Computed values

When In3AlSe6 [Cm] is calculated with PBEsol+D3(BJ), the calculated max. energy gap near EF is 0.385 eV and the calculated HOMO-LUMO energy gap ΔEHL is 0.385 eV.
We ran HSE06 on BaCa3Se4 [P4/mmm] and found that its calculated max. energy gap near EF is 2.841 eV and its calculated HOMO-LUMO energy gap ΔEHL is 2.841 eV.
We ran HSE06 on a neutral vacancy on the P sublattice in hexagonal Ca₅P₃H [P6₃/mcm, hexagonal] (cell size N_atoms = 36) and found that its calculated max. energy gap near EF is 1.242 eV and its calculated HOMO-LUMO energy gap ΔEHL is 0.000 eV.
When Hg substituting for Li in RbLiCrO4 [P63] (1 in 6) is calculated with HSE06, the calculated max. energy gap near EF is 2.523 eV, the calculated HOMO-LUMO energy gap ΔEHL is 1.173 eV, the net magnetic moment of the simulation cell (spin only) is 1 μ_B and the max. atomic spin moment ms is 0.333 μ_B.
When Li substituting for Ag (5-fold site) in Ag2HPO4 [P3112] (1 in 6) is calculated with PBEsol, the calculated max. energy gap near EF is 1.410 eV and the calculated HOMO-LUMO energy gap ΔEHL is 1.410 eV.
When a neutral Al-on-Ga antisite in GaAl7P8 [P3m1] (64-atom cell) is calculated with B1WC, the calculated max. energy gap near EF is 2.578 eV and the calculated HOMO-LUMO energy gap ΔEHL is 2.578 eV.
When Se substituting for P (next to 4 Ga) in Ga4Al2P3As3 [P-4m2] (16.7% Se) is calculated with HSE06, the calculated max. energy gap near EF is 1.785 eV and the calculated HOMO-LUMO energy gap ΔEHL is 0.000 eV.
We ran TASK on As substituting for Sb (site 1 of 3) in BiSb3S6 [P21/m] (16.7% As) and found that its calculated max. energy gap near EF is 1.316 eV and its calculated HOMO-LUMO energy gap ΔEHL is 1.316 eV.
We ran r2SCAN on a B dopant on a Cu site in chalcopyrite copper gallium sulfide (sublattice concentration 1/8) (remark: doubtful) and found that its calculated max. energy gap near EF is 0.584 eV. As measured, undoped CuGaS2 (chalcopyrite, I-42d) has a band gap of 2.53 eV (298 K, direct).
We ran HSE06+D3(BJ) on a neutral H interstitial in orthorhombic H₂HgNCl [Pmma, orthorhombic] (cell size N_atoms = 40) and found that its calculated max. energy gap near EF is 1.760 eV, its calculated HOMO-LUMO energy gap ΔEHL is 1.018 eV, its net magnetic moment of the simulation cell (spin only) is 1 μ_B and its max. atomic spin moment ms is 0.320 μ_B.
We ran PBE0+SOC on a Sb dopant on a Bi site in rhombohedral tristrontium dibismuthide [R3̄, rhombohedral] (sublattice concentration 1/12) (remark: doubtful: the k-mesh, or the interpolation on it, may be too coarse) and found that its calculated max. energy gap near EF is 0.514 eV and its calculated HOMO-LUMO energy gap ΔEHL is 0.514 eV.
When a Ge dopant on a Se site in chalcopyrite silver gallium selenide (doped with 25% germanium) is calculated with DSH, the calculated max. energy gap near EF is 1.006 eV and the calculated HOMO-LUMO energy gap ΔEHL is 1.006 eV. Experimentally, undoped AgGaSe2 (I-42d) has a band gap of 1.83 eV.
We ran HISS on an Ag dopant on a Ta site in trirutile zinc tantalate (sublattice concentration 1/8) and found that its calculated max. energy gap near EF is 2.549 eV and its calculated HOMO-LUMO energy gap ΔEHL is 2.096 eV. In experiments on undoped ZnTa2O6 (Pbcn), the band gap is 4.36 eV.
We ran HSE06 on tetragonal indium germanate [I4₁/amd, tetragonal] and found that its calculated max. energy gap near EF is 3.062 eV and its calculated HOMO-LUMO energy gap ΔEHL is 3.062 eV. In experiments on In2Ge2O7 (C2/m), the band gap is 4.43 eV.
When rhombohedral SnSb₂Te₄ [R3̄m, rhombohedral] is calculated with HISS, the calculated max. energy gap near EF is 0.610 eV and the calculated HOMO-LUMO energy gap ΔEHL is 0.610 eV.
We ran HSE06 on tetragonal MgHg₂Zn₂Te₅ [I4̄m2, tetragonal] and found that its calculated max. energy gap near EF is 1.115 eV and its calculated HOMO-LUMO energy gap ΔEHL is 1.115 eV.
When a P dopant on an O site in haydeeite (MgH₆Cu₃O₆Cl₂) (sublattice concentration 1/18) is calculated with HSE06, the calculated max. energy gap near EF is 1.906 eV, the calculated HOMO-LUMO energy gap ΔEHL is 1.906 eV, the net magnetic moment of the simulation cell (spin only) is 8 μ_B and the max. atomic spin moment ms is 0.775 μ_B.
We ran HSE06 on a C dopant on a Ge site (site 3 of 7) in triclinic Ge₇S₃SeTe₃ [P1, triclinic] (sublattice concentration 1/14) and found that its calculated max. energy gap near EF is 0.273 eV and its calculated HOMO-LUMO energy gap ΔEHL is 0.273 eV.
We ran PBEsol on a neutral vacancy on the Mg sublattice in tetragonal MgAl₂Se₄ [P4̄2m, tetragonal] (cell size N_atoms = 28) and found that its calculated max. energy gap near EF is 1.207 eV and its calculated HOMO-LUMO energy gap ΔEHL is 0.340 eV.
We ran MS-PBEl on a Ti dopant on a Zr site in monoclinic K₂PbZrTe₄ [P2/m, monoclinic] (sublattice concentration 1/4) and found that its calculated max. energy gap near EF is 0.254 eV and its calculated HOMO-LUMO energy gap ΔEHL is 0.254 eV.
We ran mBJ on trigonal CsAgZrF₆ [P312, trigonal] and found that its calculated max. energy gap near EF is 4.756 eV and its calculated HOMO-LUMO energy gap ΔEHL is 4.756 eV.
We ran DD-RSH-CAM on monoclinic lithium hydrogen selenide [Cc, monoclinic] and found that its calculated max. energy gap near EF is 5.088 eV and its calculated HOMO-LUMO energy gap ΔEHL is 5.088 eV.
We ran DD-r²SCANH on H substituting for O (site 1 of 6) in TaNbO5 [C2] (1 in 20) and found that its calculated max. energy gap near EF is 3.044 eV, its calculated HOMO-LUMO energy gap ΔEHL is 1.351 eV, its net magnetic moment of the simulation cell (spin only) is 1 μ_B and its max. atomic spin moment ms is 0.694 μ_B.
When a neutral As interstitial in tetragonal Al₂AsBi [I4̄2d, tetragonal] (cell size N_atoms = 32) is calculated with mBEEF, the calculated max. energy gap near EF is 0.472 eV and the calculated HOMO-LUMO energy gap ΔEHL is 0.000 eV.
When a neutral vacancy on the O sublattice (site 2 of 3) in orthorhombic ordered Sn₀.₇₅Ge₀.₂₅O₂ [C222, orthorhombic] (cell size N_atoms = 36) is calculated with PBEsol, the calculated max. energy gap near EF is 0.885 eV and the calculated HOMO-LUMO energy gap ΔEHL is 0.885 eV.
When a neutral In-on-Ga antisite (6-fold site) in Sc3In3Ga2N8 [Cm] (48-atom cell) is calculated with HSE06, the calculated max. energy gap near EF is 2.332 eV and the calculated HOMO-LUMO energy gap ΔEHL is 2.332 eV.
When a Zn dopant on an Al site (site 2 of 2) in rhombohedral Al₂B₄N₅As [R3, rhombohedral] (sublattice concentration 1/8) is calculated with HSE06, the calculated max. energy gap near EF is 3.409 eV, the calculated HOMO-LUMO energy gap ΔEHL is 0.879 eV, the net magnetic moment of the simulation cell (spin only) is 1 μ_B and the max. atomic spin moment ms is 0.230 μ_B.
We ran PBEsol on a Pd dopant on a Nb site in monoclinic yttrium niobate (sublattice concentration 1/8) and found that its calculated max. energy gap near EF is 1.284 eV and its calculated HOMO-LUMO energy gap ΔEHL is 0.299 eV. As measured, undoped YNbO4 (monoclinic fergusonite, C2/c) has a band gap of 4.55 eV (powder, UV-vis diffuse reflectance).
When a neutral Rh antisite on the P site (site 2 of 2) in triclinic RhAsP [P1, triclinic] (cell size N_atoms = 36) is calculated with B3PW91, the calculated max. energy gap near EF is 1.130 eV and the calculated HOMO-LUMO energy gap ΔEHL is 1.130 eV.
When a neutral vacancy on the Rb sublattice in monoclinic RbNaZnS₂ [C2/c, monoclinic] (cell size N_atoms = 30) is calculated with OFR2 (remark: doubtful: the moment doesn't fit the electron count, so bands are partly filled on this k-mesh), the calculated max. energy gap near EF is 2.553 eV and the calculated HOMO-LUMO energy gap ΔEHL is 0.000 eV.
We ran revPBE0 on a neutral vacancy on the Mg sublattice in monoclinic MgAl₄O₇ [C2/c, monoclinic] (cell size N_atoms = 48) and found that its calculated max. energy gap near EF is 4.083 eV, its calculated HOMO-LUMO energy gap ΔEHL is 2.353 eV, its net magnetic moment of the simulation cell (spin only) is 2 μ_B and its max. atomic spin moment ms is 0.750 μ_B.
When a Ti dopant on a Sc site (site 2 of 2) in tetragonal Sc₂InAl₂N₅ [I4mm, tetragonal] (sublattice concentration 1/10) is calculated with PBEsol, the calculated max. energy gap near EF is 0.340 eV and the calculated HOMO-LUMO energy gap ΔEHL is 0.000 eV.